Computed values

Calculations on monoclinic InGaO3 [C2/m] (+4.5% biaxial strain in the (010) plane) with PET-OMat-S (machine-learned potential) yield a mean atomic volume of 13.7 Å^3/atom. As measured, unstrained InGaO3 (P63/mmc) has a volume of 11.42 Å³/atom (diffraction). Calculations on Ba3Sn2 [P43212] with DFT-LDA yield a mean atomic volume of 36.8 Å^3/atom. Calculations on LiAgGa2 [Fm-3m] with vdW-DF2 yield a mean atomic volume of 19.8 Å^3/atom. Calculations on Al3P2As [P3m1] with r²SCAN+D3(BJ) yield a mean atomic volume of 21.1 Å^3/atom. Calculations on Fe2Co2SbAs [F-43m] with DFT (PBE) yield a mean atomic volume of 14.9 Å^3/atom. With SevenNet-0 (machine-learned potential), we obtain for hafnium(IV) silicate [P2] a mean atomic volume of 17.1 Å^3/atom. Experimentally, HfSiO4 (I41/amd) has a volume of 10.73 Å³/atom (diffraction). With MACE-MPA-0 (machine-learned potential), we obtain for Cd3CSe [Pmmm] (remark: doubtful: it relaxed to a cell whose proportions differ from the given one's by over 8%) a mean atomic volume of 21.5 Å^3/atom. With PET-MAD-S 1.6 (machine-learned potential), we obtain for CdZnSnO4 [Imma] ((010)-plane biaxial strain: -1.6%) a mean atomic volume of 12.5 Å^3/atom. With rev-vdW-DF2, we obtain for NbPt2Se6 [P-3m1] a mean atomic volume of 21.6 Å^3/atom. Calculations on HfSnSe4 [I41/a] with PET-OMAD-S (machine-learned potential) yield a mean atomic volume of 23.8 Å^3/atom. Calculations on Ge2C [P3m1] with MACE-MPA-0 (machine-learned potential) yield a mean atomic volume of 15.2 Å^3/atom. Calculations on WMo6C7 [P-6m2] with revTPSS yield a mean atomic volume of 10.3 Å^3/atom. Calculations on Sc4BN5 [C2/m] with PET-MAD-S 1.6 (machine-learned potential) yield a mean atomic volume of 10.4 Å^3/atom. With PET-MAD-S 1.6 (machine-learned potential), we obtain for Zr3Cu4Ge2 [P-62m] (+2% uniaxial strain along [1-100]) a mean atomic volume of 15.9 Å^3/atom. With GFN1-xTB (tight binding), we obtain for Pb4SSeTe2 [Pmmm] a mean atomic volume of 27.7 Å^3/atom. With PET-OMat-S (machine-learned potential), we obtain for Ba2Mn2Sb3Bi [Immm] ((001)-plane biaxial strain: +3%) a mean atomic volume of 32.5 Å^3/atom.